* rutile ZnF2 [P4_2/mnm]: BEEF-vdW modulus of elasticity in shear (isotropic) 32.8 GPa, polycrystalline Young's modulus E 87.6 GPa, ν (polycrystalline) 0.335, elastic constant C11 104 GPa, elastic constant C12 72.9 GPa, elastic constant C13 74.5 GPa [measured: shear modulus 39.37 GPa (rutile, 296 K, Hill average from single-crystal elastic constants, ultrasonic pulse), Poisson's ratio 0.334 (rutile, 296 K, Hill average from single-crystal elastic constants, ultrasonic pulse), C11 125.5 GPa, C12 91.8 GPa, C13 83 GPa]
* mullite-type BiMn2O5: MS2 modulus of elasticity in shear (isotropic) 75.2 GPa, polycrystalline Young's modulus E 194 GPa, ν (polycrystalline) 0.291, elastic constant C11 175 GPa, elastic constant C12 112 GPa, elastic constant C13 96.6 GPa
* AlB2-type TaB2 [P6/mmm]: SCAN modulus of elasticity in shear (isotropic) 199 GPa, polycrystalline Young's modulus E 494 GPa, ν (polycrystalline) 0.242, elastic constant C11 630 GPa, elastic constant C12 148 GPa, elastic constant C13 226 GPa [measured: shear modulus 228 GPa (powder), Young's modulus 478 GPa (ceramic, 298 K, extrapolated to zero porosity)]
* lillianite (Pb3Bi2S6): OFR2 modulus of elasticity in shear (isotropic) 15.2 GPa, polycrystalline Young's modulus E 41.6 GPa, ν (polycrystalline) 0.371, elastic constant C11 96.1 GPa, elastic constant C12 41.2 GPa, elastic constant C13 31.9 GPa
* Fe3P [I-4]: r2SCAN meta-GGA modulus of elasticity in shear (isotropic) 73.5 GPa, polycrystalline Young's modulus E 194 GPa, ν (polycrystalline) 0.319, elastic constant C11 245 GPa, elastic constant C12 175 GPa, elastic constant C13 120 GPa
* NaCl-type YbAs: vdW-DF2 modulus of elasticity in shear (isotropic) 26.2 GPa, polycrystalline Young's modulus E 66.9 GPa, ν (polycrystalline) 0.279, elastic constant C11 116 GPa, elastic constant C12 17.9 GPa, elastic constant C13 17.9 GPa [measured: C11 250.5 GPa (NaCl structure, single crystal, Brillouin scattering), C12 147.8 GPa (NaCl structure, single crystal, Brillouin scattering)]
* double hexagonal close-packed La: PBE+D3 modulus of elasticity in shear (isotropic) 18.4 GPa, polycrystalline Young's modulus E 44.7 GPa, ν (polycrystalline) 0.218, elastic constant C11 53.9 GPa, elastic constant C12 18.3 GPa, elastic constant C13 8.7 GPa [measured: shear modulus 14.9 GPa (dhcp), Young's modulus 38.44 GPa (A3 (hexagonal)), Poisson's ratio 0.288 (derived from other measured elastic data)]
* BIBO (BiB3O6): r2SCAN meta-GGA modulus of elasticity in shear (isotropic) 31.7 GPa, polycrystalline Young's modulus E 79.0 GPa, ν (polycrystalline) 0.247, elastic constant C11 214 GPa, elastic constant C12 67.7 GPa, elastic constant C13 66.0 GPa